Calculated properties

tetragonal SnSiSb2 (P4/mmm) was studied in rev-vdW-DF2 (remark: doubtful), where its Fermi-surface average of vF equals 9.789 10⁵ m/s.
Within DFT (PBE), orthorhombic CaCuOSe (Pmmm) is found to have a Fermi-surface average of vF of 5.012 10⁵ m/s.
Within DFT (PBEsol), omega-Nb (P6/mmm) is found to have a Fermi-surface average of vF of 4.659 10⁵ m/s.
hexagonal nickel monoaluminide (NiAl) (P63/mmc) was studied in MS2 (remark: doubtful), where its Fermi-surface average of vF equals 5.853 10⁵ m/s.
Within DFT (PBE), B2 TiFe (at 8 GPa) is found to have a Fermi-surface average of vF of 4.484 10⁵ m/s, an intraband plasma frequency ωp (isotropic average) of 3.856 eV and an orientation-averaged ρλ product of 18.99 10⁻¹⁶ Ω m².
Within DFT (r2SCAN), tetragonal NiCu2 (I4/mmm) (biaxially strained by +1.6% in the (001) plane) is found to have a Fermi-surface average of vF of 4.971 10⁵ m/s, a strain energy Es of 2.173 meV atom⁻¹ and a half-trace of the in-plane stress tensor (compression negative) of 1.740 GPa.
WNi (P4/mmm) (-1.2% biaxial strain in the (001) plane) was studied in DFT (PBE), where its Fermi-surface average of vF equals 3.929 10⁵ m/s, its strain energy Es equals 4.806 meV atom⁻¹ and its half-trace of the in-plane stress tensor (compression negative) equals -4.372 GPa.
Within DFT (r2SCAN), hexagonal zirconium nitride (ZrN) (P63/mmc) (-0.5% uniaxial strain parallel to [0001]) (remark: doubtful) is found to have a Fermi-surface average of vF of 4.665 10⁵ m/s.
Within DFT (LDA), AuCu3-type ScIn3 (Pm-3m) (remark: doubtful) is found to have a Fermi-surface average of vF of 5.913 10⁵ m/s.
Within DFT (PBE), trigonal PbSnBi2 (P3m1) (remark: doubtful) is found to have a Fermi-surface average of vF of 5.730 10⁵ m/s.
rhombohedral AuBO2 (R-3m) was studied in DFT (r2SCAN), where its Fermi-surface average of vF equals 2.810 10⁵ m/s.
Within DFT (LDA), NiAs-type manganese telluride is found to have a Fermi-surface average of vF of 2.960 10⁵ m/s and a highest spin magnetic moment among all atomic sites of 3.764 μ_B. Measurements on it find an ordered moment of 4.62 μB (for Mn, at 2 K, by neutron diffraction, on a single crystal).
CsCl-type ZrRu was studied in DFT (PBE) (remark: doubtful), where its Fermi-surface average of vF equals 6.003 10⁵ m/s.
Within DFT (PBE), Heusler Co2FeGe is found to have a Fermi-surface average of vF of 2.881 10⁵ m/s, a highest spin magnetic moment among all atomic sites of 2.859 μ_B, an intraband plasma frequency ωp (isotropic average) of 5.738 eV and an orientation-averaged ρλ product of 9.931 10⁻¹⁶ Ω m².
Within revTPSS, cubic CoMo (Pm-3m) (remark: doubtful) is found to have a Fermi-surface average of vF of 4.305 10⁵ m/s.
rhombohedral ZrTiGe2 (R-3m) was studied in revTPSS (remark: doubtful), where its Fermi-surface average of vF equals 3.818 10⁵ m/s.
Mn2FeCo (Pmmm) was studied in DFT (LDA), where its Fermi-surface average of vF equals 2.207 10⁵ m/s, its spin polarization near the Fermi level equals 24.93 % and its highest spin magnetic moment among all atomic sites equals 2.170 μ_B.
Sb (Pm-3m) was studied in WC, where its Fermi-surface average of vF equals 15.82 10⁵ m/s.
orthorhombic AlZn (Pmma) was studied in vdW-DF-cx (remark: doubtful), where its Fermi-surface average of vF equals 12.61 10⁵ m/s.
cubic TiPt (Pm-3m) (constrained to the TiFe lattice) was studied in revPBE (remark: doubtful), where its Fermi-surface average of vF equals 4.567 10⁵ m/s.
hexagonal HfCrN2 (P-6m2) (constrained to the HfTiN2 lattice) was studied in DFT (PBEsol) (remark: doubtful), where its Fermi-surface average of vF equals 2.715 10⁵ m/s.
Within DFT (PBEsol), cubic NiRhCuAl (F-43m) is found to have a Fermi-surface average of vF of 3.275 10⁵ m/s.
Within DFT (PBE), hexagonal niobium arsenide (NbAs) (P63mc) is found to have a Fermi-surface average of vF of 1.989 10⁵ m/s and an energy relative to the I41md phase of 779.0 meV atom⁻¹.
Within DFT (PBEsol), tetragonal CuIn (P4/mmm) (Cmmm symmetry prior to relaxation) (remark: doubtful) is found to have a Fermi-surface average of vF of 11.82 10⁵ m/s.